DFT results

Experiment gives UMn2Ge2 (I4/mmm) a net moment of 1.2 μB/atom (roughly, at a low temperature, by pulsed-field magnetisation, on a single crystal). r2SCAN meta-GGA gives UMn2Ge2 (space group I4/mmm) (+1.2% biaxial strain in the (001) plane) a magnetic moment of 2.07 μB/atom.
r2SCAN meta-GGA predicts that tetragonal manganese(II) hydride (space group No. 139) (remark: not the ground state) has a magnetic moment of 0.00 μB/atom.
DFT (PBEsol) predicts that tetragonal In2Co2Ir2FeMn (space group No. 115) (P-4m2 order with 33% unlike pairs) has a magnetic moment of 1.16 μB/atom.
LDA (VWN) predicts that Mn3Al2Sn (space group Cmmm) has a magnetic moment of 1.11 μB/atom.